DFT results

Task: estimate the r2SCAN meta-GGA result for Mg2Co3Ga (P63/mmc) (remark: doubtful: it includes the strain energy of another functional's geometry).
Answer: formation energy -0.15 eV per atom

Task: estimate the r2SCAN+rVV10 result for the Cs2TlMnCl6(110) surface (Fm-3m) (t_film = 11.2 Å).
Answer: work function 5.61 eV

Q: What does GGA-PBEsol give for the La5NS4(11-20) surface (R-3m) (t_film = 7.9 Å)?
A: The theoretical band gap is 0.00 eV.

Q: What does r2SCAN+SOC give for the (001) surface of TiSe2 (Fd-3m) (5.0 Å film)?
A: The theoretical band gap is 0.69 eV.
As measured, bulk TiSe2 (1T, normal (undistorted) phase, P-3m1) has a band gap of 0.08 eV (single crystal, ARPES).

Task: estimate the BEEF-vdW result for a (10-10) film of CoNiGe (~11 Å thick, indexed on the ordered crystal's axes, outermost Co replaced by Ir) (remark: doubtful).
Answer: magnetic moment 0.02 μB per atom

Q: What does vdW-DF3-opt1 give for neutral palladium on the indium site (Pd_In) in Ba2Pd3In (R-3m) (24-atom host supercell)?
A: The density of states within about 0.4 eV of the Fermi level is 0.421 states/eV per atom.

Q: What does r2SCAN+rVV10 give for the BaGeOsO6(11-20) surface (P312) (t_film = 7.7 Å)?
A: The ionization energy is 5.78 eV.

Q: What does r2SCAN meta-GGA give for the Zr2Co2Al(010) surface (Immm) (t_film = 7.8 Å)?
A: The density of states within about 0.2 eV of the Fermi level is 0.659 states/eV per atom.

Task: estimate the GGA-PBEsol result for a neutral Te vacancy in MgPd5Te (P4/mmm) (28-atom cell, from the pure elements).
Answer: formation energy 3.66 eV

Q: What does optPBE-vdW give for a neutral tellurium monovacancy (V_Te) (site 2 of 3) in Hf2TiTe6 (P-3m1) (36-atom supercell, elemental reference states) (remark: doubtful: it includes the strain energy of another functional's geometry)?
A: The formation energy is 2.39 eV.

Q: What does vdW-DF2 give for a (101) film of Pd4Si (about 9 Å thick, with Au for the outermost Pd)?
A: The work function is 5.24 eV.

Task: estimate the GGA-PBEsol result for the (101) surface of Ra2TeH2 (I4/mmm) (12.7 Å film).
Answer: ionization energy 2.66 eV